Calculated properties

YScN2 in Pmmn, +1.5% biaxial strain in the (001) plane, other dimensions held by r²SCAN → computed E<sub>g</sub>^dir 0.480 eV
cubic AlCl₆Cs₂Na in Fm3̄m by r²SCAN → computed E<sub>g</sub>^dir 4.845 eV
Ruddlesden-Popper Ba<sub>2</sub>O<sub>4</sub>Sn, under biaxial strain of +1.6% in the (001) plane, other dimensions fixed by WC → computed E<sub>g</sub>^dir 2.892 eV
Cd3Sb2S4Te2 in R-3m, on the lattice of Ca3Sb2S4Te2 by HSE06 → computed E<sub>g</sub>^dir 1.504 eV
CsKSe in #129 by sX-LDA → computed E<sub>g</sub>^dir 2.618 eV, harmonic mean of the directional hole effective masses 1.481 mₑ
hexagonal WSi2 in P6222, +1% uniaxial strain along [1-100] by HSE06 → computed E<sub>g</sub>^dir 1.139 eV
ordered Ba<sub>0.5</sub>Ca<sub>0.5</sub>S in #166, at the lattice parameters of SrCaS<sub>2</sub> by r²SCAN+SOC → computed E<sub>g</sub>^dir 2.679 eV
Al<sub>2</sub>O<sub>4</sub>Sr in #5 by r²SCAN+D4 → computed E<sub>g</sub>^dir 5.020 eV [experiment: Al2O4Sr (P21): optical gap 6.5 eV (onset of fundamental absorption in VUV spectra)]
Fr2BaSrF6 in Fm-3m, +2% biaxial strain in the (111) plane by r²SCAN → computed E<sub>g</sub>^dir 6.265 eV
O<sub>7</sub>Si<sub>2</sub>SrZr in #5 by r²SCAN → computed E<sub>g</sub>^dir 5.354 eV
KYIn2I5Cl in P1 by PBEsol → computed E<sub>g</sub>^dir 2.432 eV
F<sub>6</sub>HgRbSc in #149, uniaxial strain ε = +2.4% along [11-20] by HSE06 → computed E<sub>g</sub>^dir 5.391 eV